Task: estimate the r²SCAN+U result for KNi2O4 (space group P-1).
Answer: theoretical band gap 0.8 eV

Q: What does hybrid DFT (HSE06) give for LaVON (space group P4/nmm)?
A: The theoretical band gap is 0.0 eV.

Task: estimate the hybrid DFT (HSE06) result for Tl2PuSnSe4 (space group P2/m).
Answer: theoretical band gap 0.0 eV

Q: What does hybrid DFT (HSE06) give for Ag2CuSbS4 (space group I-42m)?
A: The theoretical band gap is 0.7 eV.

Task: estimate the hybrid DFT (HSE06) result for InI2F (space group Immm).
Answer: theoretical band gap 2.2 eV

Task: estimate the hybrid DFT (HSE06) result for Li4GaTaO6 (space group C2).
Answer: theoretical band gap 5.8 eV

Q: What does DFT (r2SCAN) give for La2Ni4AgSn3 (space group P-4m2)?
A: The theoretical band gap is 0.0 eV.

Task: estimate the hybrid DFT (HSE06) result for Ba3La2PuTe6 (space group C2/m).
Answer: theoretical band gap 0.0 eV

Task: estimate the hybrid DFT (HSE06) result for Cs2AgVS4 (space group Fddd).
Answer: theoretical band gap 2.4 eV

Task: estimate the DFT (r2SCAN) result for Sc3Pd (space group Immm).
Answer: theoretical band gap 0.0 eV

Task: estimate the GW (G₀W₀@r²SCAN) result for potassium iodate (space group R3c).
Answer: theoretical band gap 5.3 eV
Experimentally, KIO3 (P1) has an optical gap of 4.02 eV (single crystal, 298 K, optical absorption edge).

Task: estimate the hybrid DFT (HSE06) result for Na5H7S4O18 (space group P-1).
Answer: theoretical band gap 7.4 eV

Task: estimate the hybrid DFT (HSE06) result for NbCrMnGa (space group F-43m).
Answer: theoretical band gap 0.6 eV

Task: estimate the DFT (r2SCAN) result for SrPd2Bi (space group Pna21).
Answer: theoretical band gap 0.0 eV

Task: estimate the hybrid DFT (HSE06) result for HgInF6 (space group P-1).
Answer: theoretical band gap 1.7 eV

Q: What does hybrid DFT (HSE06) give for Pt2As2O7 (space group Fd-3m)?
A: The theoretical band gap is 2.1 eV.

Q: What does hybrid DFT (HSE06) give for C15H19AgBrN3O (space group P-1)?
A: The theoretical band gap is 3.8 eV.

Task: estimate the hybrid DFT (HSE06) result for KAgF4 (space group I4/mcm).
Answer: theoretical band gap 3.9 eV

Task: estimate the hybrid DFT (HSE06) result for FrKH2 (space group R-3m).
Answer: theoretical band gap 3.1 eV

Q: What does hybrid DFT (HSE06) give for EuPS3 (space group P21/c)?
A: The theoretical band gap is 2.8 eV.

Q: What does DFT (r2SCAN) give for Ag2PO4 (space group I4/mmm)?
A: The theoretical band gap is 0.0 eV.

Task: estimate the hybrid DFT (HSE06) result for Cs2VBr4 (space group I4/mmm).
Answer: theoretical band gap 3.8 eV

Task: estimate the GW (G₀W₀@r²SCAN) result for SrP2 (space group P21/c).
Answer: theoretical band gap 1.7 eV
In the lab, it shows a band gap of 1.3 eV (UV-vis spectroscopy).

Task: estimate the hybrid DFT (HSE06) result for BaCaMg2Sn2 (space group P-3m1).
Answer: theoretical band gap 0.0 eV